First-principles data

Formula	Space group	System	Method	Remark	Result	lab value
CdZnSnO4	Pmma, #51	-	MACE-MPA-0 (machine-learned potential)	-	bulk elastic modulus 128 GPa	-
LuSF	P4/nmm, #129	-	MS-B86bl	-	calculated smallest valence-to-conduction band gap at the same k-point 1.651 eV	-
NaAlGeSe4	I-4, #82	-	HSEsol	-	calculated smallest valence-to-conduction band gap at the same k-point 3.024 eV	-
Ca3Ta2O3Te4	P6_3, #173	-	HSE12s	doubtful: the average over energy may be far from the value at the Fermi level itself, and can even change the other way	DOS within ~0.4 eV of E_F 0.271 states/eV per atom	-
MgGeO3 (magnesium metagermanate)	P2_1/m, #11	-	RPA@r2SCAN	-	heat of formation -2.39 eV/atom	MgGeO3 (phase not stated): formation enthalpy -1208.3 kJ/mol (298 K)
Sn2ZnCdTe4	P3m1	-	sX-LDA	-	calculated smallest valence-to-conduction band gap at the same k-point 0.507 eV	-
C10H10F6BrN2P	C2/m, #12	-	r2SCAN+D3(BJ)	doubtful	electron band mass 2.93 mₑ	-
titania(B)	-	under uniaxial strain of +1% in the [100] direction	GGA-PBEsol	-	V/N 11.9 Å3/atom	unstrained TiO2 (P42/mnm): volume 10.41 Å³/atom (diffraction)
C2H7N3S2	P-1, #2	-	SOGGA	doubtful	reciprocal of the direction-averaged inverse hole effective mass 3.762 mₑ	-
LiTiIrSn	F-43m, #216	-	optPBE-vdW	without LO-TO splitting	highest phonon wavenumber at q = 0 (without LO–TO splitting) 387 cm-1	-
VAg8	I4/mmm, #139	-	PET-OMat-S (machine-learned potential)	-	bulk elastic modulus 85 GPa	-
Ni3N	P6322	-	SCAN	-	calculated energy band gap 0.00 eV	-
LaPtPO	P4/nmm, #129	-	AM05	-	calculated energy band gap 0.00 eV	-
Cs2NaCoC6N6	Fm-3m, #225	-	WC	doubtful: it includes the strain energy of another functional's geometry	heat of formation -0.15 eV/atom	-
CCl2F2 (R-12)	Fdd2, #43	-	evGW@r2SCAN	-	calculated smallest valence-to-conduction band gap at the same k-point 11.16 eV	-
Cs2SrSnGeS4	Cm	-	r²SCAN	-	calculated smallest valence-to-conduction band gap at the same k-point 1.487 eV	-
GdCo2Ge2	I4/mmm, #139	-	r²SCAN	-	V/N 15.7 Å3/atom	-
Zn7Sn	Fm-3m, #225	-	optB88-vdW+SOC	-	DOS within ~0.2 eV of E_F 0.303 states/eV per atom	-
GaAs5Se6Te3	P3m1, #156	(0001)-plane biaxial strain: +3%	GW (G0W0@HSE06)	doubtful: the result may have an error that comes from the set-up or the analysis	calculated smallest valence-to-conduction band gap at the same k-point 0.646 eV	-
AgGe2Te3	C2/c, #15	(010)-plane biaxial strain: -2%	CHGNet 0.3.0 (machine-learned potential)	-	total energy per atom referenced to zero strain 1.888 meV/atom; avg. in-plane stress (+ = tension) -0.615 GPa	-
Pd6SbTe2	I4mm	-1% biaxial strain in the (001) plane	r²SCAN	-	out-of-plane strain ε_⊥ for the (001) orientation 1.239 %	-
antifluorite dimagnesium silicide	-	-	HSE	-	calculated smallest valence-to-conduction band gap at the same k-point 2.623 eV	smallest direct gap 2.17 eV (roughly, at 77 K, by reflectivity)
Ta2VPd12	I4/m, #87	-	SevenNet-0 (machine-learned potential)	-	Voigt–Reuss–Hill shear modulus 34.73 GPa; Hill-averaged Young's modulus 97.91 GPa; elastic stiffness c11 212.6 GPa; elastic stiffness c12 154.6 GPa; elastic stiffness c13 173.8 GPa; elastic stiffness c33 196.7 GPa	-
Pt6AgAu	P4/mmm, #123	-	r2SCAN-L	-	DOS within ~0.2 eV of E_F 0.959 states/eV per atom	-